Simulation summary

At the DFT (PBEsol) level, a sheet of NiO2 (-1.5% biaxial strain in its plane) (remark: without LO-TO splitting) shows a highest Γ-point phonon frequency of 675 cm-1. According to DFT (PBEsol), Hg3Bi2 in Pn-3m (on the lattice of Sn3Bi2) (remark: doubtful) has a D(E) averaged from about 0.2 eV below to about 0.2 eV above E_F of 0.653 states/eV per atom. At the DFT (PBE) level, Ni6MoSi6 in P6/mmm (-1.2% biaxial strain in the (0001) plane) shows a length of lattice vector a of 4.819 Å, a lattice parameter c of 7.572 Å, a ρ_calc of 6.725 g/cm^3, a ⟨d_NN⟩ of 2.378 Å, a shortest bond length from Ni to its first coordination sphere of 2.345 Å and a first-shell Ni bond distance (max.) of 2.500 Å. According to DFT-LDA, PbTiO3 in Pm-3m (at 5 GPa) (remark: doubtful) has an electron band mass of 0.61 m0. According to DFT (PBE), ScIn2AlN4 in #99 (+2.4% uniaxial strain along [110], other dimensions held) has a m_h* (harmonic average over directions) of 0.720 m0, an energy relative to the unstrained structure of 5.261 meV atom⁻¹ and an applied uniaxial stress (σ > 0 for tension) of 5.966 GPa. According to DFT (r2SCAN), HfZr2TiO8 in #21 (+1.6% uniaxial strain along [001]) has an energy relative to the unstrained structure of 1.433 meV atom⁻¹ and an applied uniaxial stress (σ > 0 for tension) of 2.154 GPa. According to DFT (PBEsol), Sr2ZrMoO6 in P4/mmm has a ρ_calc of 5.778 g/cm^3, a ⟨d_NN⟩ of 2.173 Å, a length of lattice vector a of 4.022 Å, a lattice parameter c of 8.144 Å and an average distance from the Mo site to its 6 nearest neighbors of 2.007 Å. At the PET-MAD-S 1.6 (machine-learned potential) level, ZnAl2P2I2 in #1 shows a polycrystalline shear wave velocity of 2.136 km/s and a Debye temperature from elastic constants of 233.1 K. At the HSE06@PBE level, hexagonal barium iodide shows a calculated lowest direct band-gap energy E_dir of 3.947 eV. According to GW (G₀W₀@PBE), Al4TeSe2S in #156 (-0.75% biaxial strain in the (0001) plane) has a calculated lowest direct band-gap energy E_dir of 2.358 eV. According to SevenNet-0 (machine-learned potential), L12 WCo3 has a lowest ω_opt(Γ) (< 0 if imaginary) of 131.7 cm-1. At the GW (G₀W₀@PBE) level, ordered AlSe0.5S0.5 in #11 shows a calculated band gap of 2.5 eV. At the PET-OMAD-S (machine-learned potential) level, AgLiTa2S6 in Cmmm (at 1.5 GPa) shows an atomic volume of 19 Å^3/atom. At the DFT (PBEsol) level, InAlS3 in #8 shows a m_h* (harmonic average over directions) of 0.998 m0. According to DFT (r2SCAN), a two-dimensional crystal of ordered W0.5Mo0.5Te2 (+1.6% biaxial strain in its plane) has a ⟨d_NN⟩ of 2.738 Å, a vertical height h between the lowest and highest atoms of 3.546 Å, a shortest bond length from W to its first coordination sphere of 2.736 Å and a first-shell W bond distance (max.) of 2.740 Å. According to DFT (PBEsol), L12 Pt3Ge has a C44 of 65.12 GPa, a Poisson's ratio (Hill) of 0.392, an isotropic aggregate V_P of 4.158 km/s, a polycrystalline shear wave velocity of 1.754 km/s and a Debye temperature from elastic constants of 239.4 K. At the DFT (PBEsol) level, Co2Pt3Si10 in #139 (at 4.5 GPa) shows a D(E) averaged from about 0.4 eV below to about 0.4 eV above E_F of 0.174 states/eV per atom. According to LDA+U, LiCr2InF8 in #97 (-1.2% biaxial strain in the (001) plane) has a largest local spin magnetic moment μ_spin of 3.768 μB. According to DFT (PBE), LiVO2 in #166 (-3% uniaxial strain along [0001]) has a D(E) averaged from about 0.2 eV below to about 0.2 eV above E_F of 0.557 states/eV per atom, a mean magnitude of the group velocity on the Fermi surface of 2.659 10⁵ m/s, an energy relative to the unstrained structure of 6.007 meV atom⁻¹ and an applied uniaxial stress (σ > 0 for tension) of -7.254 GPa. At the DFT (PBEsol) level, cubic Laves phase ZrV2 (+2.4% biaxial strain in the (001) plane) shows a D(E) averaged from about 0.2 eV below to about 0.2 eV above E_F of 1.938 states/eV per atom, an energy relative to the unstrained structure of 6.065 meV atom⁻¹ and a mean in-plane stress σ_∥ (positive = tensile) of 2.272 GPa. According to SevenNet-l3i5+D3(BJ) (machine-learned potential), willemite-II silicon nitride in #220 (+1% biaxial strain in the (111) plane) has an energy relative to the unstrained structure of 3.610 meV atom⁻¹ and a mean in-plane stress σ_∥ (positive = tensile) of 5.955 GPa. According to DFT (PBE), PdCo3GeSi in #51 has a calculated band gap of 0.0 eV. According to DFT-LDA, tantalum pentoxide in #59 (remark: doubtful: it includes the strain energy of another functional's geometry) has a ΔH_f of -3.1 eV per atom. Experimentally, Ta2O5 (β, orthorhombic) has a formation enthalpy of -2045.3 kJ/mol. According to DFT (PBE), In4PAs3 in Pmm2 (+3.6% biaxial strain in the (001) plane) has a first-shell P bond distance (max.) of 2.645 Å and a strain perpendicular to the (001) plane of -3.997 %. According to MACE-MPA-0 (machine-learned potential), Ca2Au2Pb in #127 (+2% uniaxial strain along [110]) has an atomic volume of 26 Å^3/atom. In experiments on unstrained Ca2Au2Pb (P4/mbm), the volume is 24.72 Å³/atom (293 K, diffraction). At the DFT (PBE) level, 10H-zinc sulfide (at 4.5 GPa) shows a m_h* (harmonic average over directions) of 0.409 m0. Experimentally, ZnS (phase not stated) at ambient pressure has a hole mass of 0.59 m_e. At the TPSS level, beta-tin in #141 (+1.5% biaxial strain in the (001) plane) shows a calculated band gap of 0.0 eV. When unstrained Sn (I41/amd) is measured, the band gap is 0 eV (a metal, no gap). At the MACE-MPA-0 (machine-learned potential) level, bismuth antimonate in #115 shows an atomic volume of 13 Å^3/atom. In experiments on BiSbO4 (C2/c), the volume is 12.86 Å³/atom (293 K, diffraction). At the MACE-MPA-0 (machine-learned potential) level, FeCo2Pd in #25 shows a bulk modulus B of 164 GPa. At the DFT (PBE) level, a two-dimensional crystal of WMoS2Se2 (remark: without LO-TO splitting) shows a highest Γ-point phonon frequency of 401 cm-1. At the DFT (PBEsol) level, a two-dimensional crystal of aluminum chloride (+2% biaxial strain in its plane) shows an ionization potential (IP) of 8.0 eV. According to DFT-LDA, W3Fe in #166 has a ΔH_f of 0.1 eV per atom.